Calculated properties

## CuNb₁₆Pt (Cmmm), +1.6% biaxial strain in the (010) plane
HSE06 hybrid DFT results
volume: 17.5 Å³ per atom

## AlSb (R3̄m), at 6 GPa
TPSS results
volume: 20.7 Å³ per atom
experiment: AlSb (F-43m) at ambient pressure: volume = 28.86 Å³/atom (diffraction)

## TiW2Re4 (I4mm)
r2SCAN meta-GGA results
volume: 15.2 Å³ per atom

## ordered In₀.₈Ga₀.₂Sb (I4̄)
HISS results
volume: 33.1 Å³ per atom

## Ag₂AsBiSe₄ (Imma), at 2 GPa
DFT (PBEsol) results
volume: 21.7 Å³ per atom

## C₂H₆Se₆ (P2₁/c), at 6 GPa
MACE-MPA-0+D3(BJ) (machine-learned potential) results
volume: 13.6 Å³ per atom

## Ce₂LiO₆Os (P2₁/c)
SevenNet-0 (machine-learned potential) results
volume: 12.1 Å³ per atom

## CO₂ phase I
r2SCAN+rVV10 results
remark: doubtful
volume: 13.4 Å³ per atom
experiment: volume = 14.82 Å³/atom (150 K, diffraction)

## ClOTi (Pmmn), -0.75% uniaxial strain along [010]
r2SCAN+D3(BJ) results
volume: 16.0 Å³ per atom
experiment: unstrained ClOTi (Pmmn): volume = 17.14 Å³/atom (diffraction)

## AgIn₂Ni₃Zr₂ (P4̄m2), -1.5% uniaxial strain along [001]
SOGGA11 results
volume: 17.5 Å³ per atom

## S₄TiW (P6̄m2)
r2SCAN+D3(BJ) results
volume: 18.5 Å³ per atom

## HfS (P6₃/mmc)
SevenNet-0 (machine-learned potential) results
volume: 17.0 Å³ per atom